Calculated properties

Q: What does LDA+SOC give for L12 Fe₃Ge (ε_biax = -0.8% in the (001) plane)?
A: The DOS within ~0.2 eV of EF is 0.945 states/eV per atom, the maximum atom-resolved spin moment is 2.112 μB and the largest single-atom μ_orb (magnitude) is 0.071 μB.
When unstrained Fe3Ge (Pm-3m) is measured, the ordered moment is 2.2 μB (for Fe, by magnetisation measurements).